ordered Cs$_{0.5}$K$_{0.5}$NbO$_{3}$ in R3m was studied in r2SCAN, where its formation energy equals -2.65 eV per atom. Ag$_{3}$Ba$_{2}$Cd in Imm2 was studied in r2SCAN, where its formation energy equals -0.29 eV per atom. Experimentally, CuI (γ, F-43m) has a hole mass of 1.4 m_e. rhombohedral CuI in R-3m was studied in r²SCAN+D4, where its holes' least distance to the next band, among the states near their edge equals 0.00 eV, its hole mass in the lightest direction equals 1.14 mₑ, its hole mass in the heaviest direction equals 2.95 mₑ, its holes' distance to the next band at their edge equals 0.00 eV and its mean electron mass within the layers equals 0.30 mₑ. Within an optimally tuned hybrid (PBE-based), α-Hg$_{2}$MoO$_{4}$ is found to have a tuned share of exact exchange at short range of 38.7 % and a spread of the Wannier function that it's tuned on of 2.50 Å². chalcopyrite ZnSnAs2 in I-42d was studied in an independent-particle absorption spectrum (r²SCAN+rVV10, shifted to HSE06's gap), where its birefringence at 589 nm equals 0.028, its refractive index at 589 nm equals 4.35 and its computed height of the onset of absorption above the band gap equals 0.06 eV. BaCdFSb in P4/nmm was studied in r²SCAN with spin-orbit coupling, where its inversion energy by r2SCAN (negative if inverted) equals 0.72 eV. Within PBE, PdSb$_{2}$Zr$_{6}$ in P$\bar{6}$2m is found to have a magnetic moment of 0.00 μB per atom. Within r2SCAN, Hf$_{2}$SbTi in I$\bar{4}$ is found to have a density of 10.41 g/cm³, an energy above competing phases of 18 meV/atom, a cohesive energy of 5.42 eV/atom and a states at Fermi level of 0.62 per eV per atom. Within PBEsol, NbSnTa in Cmcm is found to have a mean linear thermal expansion at 300 K in the full quasi-harmonic approximation by PBEsol of 7.4 10⁻⁶/K and a share of the other modes' expansion at 300 K that stiffening modes cancel, by PBEsol of 0.0 %. As measured, BCo3 (Pnma) has a volume of 9.54 Å³/atom (diffraction). Within RPBE, BCo$_{3}$ in Pnma (compare: mixture) is found to have a volume in RPBE of 9.60 Å³ per atom, a formation energy in RPBE of -0.166 eV per atom and a largest moment on an atom in RPBE of 1.30 μB. FGeN in P2$_{1}$3 was studied in HSE06, where its computed least direct gap equals 3.44 eV. In experiments on CuTe (Pmmn), the volume is 21.37 Å³/atom (diffraction). CuTe in Cmcm was studied in r2SCAN, where its volume equals 24.5 Å³ per atom. CaH$_{2}$La$_{3}$ in R$\bar{3}$m was studied in PBEsol, where its logarithmic mean energy of the phonons that couple equals 8.3 meV, its London penetration depth without defects equals 83 nm, its coherence length without defects equals 40 nm, its spread of the superconducting gap over the Fermi surface equals 39 % and its product of λ and the phonons' mean square energy equals 469 meV². Within r²SCAN+rVV10, IPtTe in Pmmn is found to have a formation energy of -0.34 eV per atom. Within HSE06, Bi$_{2}$Ge$_{2}$Se$_{4}$Te in P$\bar{3}$m1 is found to have a computed least direct gap of 1.10 eV. AlCdGaTe$_{4}$ in I$\bar{4}$ was studied in HSE06, where its formation energy equals -0.55 eV per atom. BaCu in P6$_{3}$/mmc (compare: elements) was studied in PBEsol, where its volume in PBEsol equals 33.46 Å³ per atom and its formation energy in PBEsol equals -0.035 eV per atom. Within the Bethe-Salpeter equation (on r²SCAN's bands, from G0W0's gap), glauberite (CaNa$_{2}$O$_{8}$S$_{2}$) (gap: G0W0) is found to have a computed photon energy of the first bright exciton (counted from G0W0's gap) of 8.43 eV. MgCdO2 in Fd-3m was studied in r²SCAN, averaged at 300 K, where its mean hole mass equals 2.183 mₑ. ordered LaOBr$_{0.25}$Cl$_{0.75}$ in P4mm was studied in r2SCAN, where its magnetic moment equals 0.00 μB per atom. Within r²SCAN+rVV10, Ac4Bi3Po in R-3m is found to have a volume of 40.3 Å³ per atom. Within HSE06+D3, GePdS$_{3}$ in Pmma is found to have a formation energy of -0.45 eV per atom. CCdN$_{2}$ in R$\bar{3}$m was studied in r2SCAN, where its electronic permittivity equals 4.14, its lowest optical vibration at Γ equals 194 cm⁻¹ and its highest vibration at Γ, with the longitudinal shift equals 2218 cm⁻¹. Within r²SCAN+rVV10, Cl$_{3}$KSn in P$\bar{3}$1m is found to have a density of 2.56 g/cm³ and a cohesive energy of 3.22 eV/atom.